Simulation summary

CsFe2Sb2 (#139) by r2SCAN (remark: doubtful: the cells may differ in a second way, such as a distortion that only some of them made, so their differences needn't come from the stated change) => cell volume per atom 25.5 A^3/atom; vs expt.: volume 24.62 Å³/atom (diffraction)
TaRuCo2 (I4/mmm) by MACE-MPA-0 (machine-learned potential) => G_Hill 96.47 GPa, E_VRH 254.2 GPa, C11 321.5 GPa, C12 205.4 GPa, C13 181.2 GPa, C33 314.8 GPa
Ni2AgSn4(0001) (#166), 8.8 Å film by HSE06 (remark: doubtful: it includes the strain energy of another functional's geometry) => surface energy γ 0.94 J/m2
BaTeSe(100) (#44), 8.7 Å film by r2SCAN (remark: doubtful) => E_vac − EF 4.50 eV
Sr2CaPd3Sb4 (P-4m2), neutral Pd-on-Sb antisite (site 2 of 3), 30-atom cell by r2SCAN => mean radial shift ⟨Δr⟩ of the defect's first neighbours (negative if inward) 0.089 Å, largest displacement magnitude among host-lattice atoms 0.212 Å
In2S2Se(001) (#15), 8.9 Å film by HSE06 => computed direct band gap 2.521 eV
Nb5Se4 (I4/m), (001) surface, 6.8 Å film by LDA => E_vac − EF 4.28 eV
In3P2As (#5) by HSE06 => computed direct band gap 1.008 eV
Ti2TaCo7Pt2 (#10), Co-site Rh (next to 8 Co, 2 Ta and 2 Ti), 1 in 14 by PBEsol (remark: doubtful: it relaxed to a cell whose proportions differ from the given one's by over 8%) => average DOS within approximately ±0.4 eV of the Fermi level 1.016 states/eV per atom
chalcopyrite ZnGeAs2 (#122), Zn-site Se, 1 in 16 by HSE06 => computed largest eigenvalue gap in the neighborhood of the Fermi level 0.936 eV, computed highest occupied to lowest unoccupied eigenvalue gap 0.936 eV; vs expt.: undoped ZnGeAs2 (chalcopyrite, I-42d): band gap 1.15 eV (300 K)
ordered In0.75Ga0.25Te (#65), neutral missing In atom (site 1 of 2), 32-atom cell by r2SCAN => mean radial shift ⟨Δr⟩ of the defect's first neighbours (negative if inward) -0.010 Å, largest displacement magnitude among host-lattice atoms 0.155 Å
Al5PAsSb3(11-20) (#160), 8.4 Å film by HSE06 => computed bandgap 1.46 eV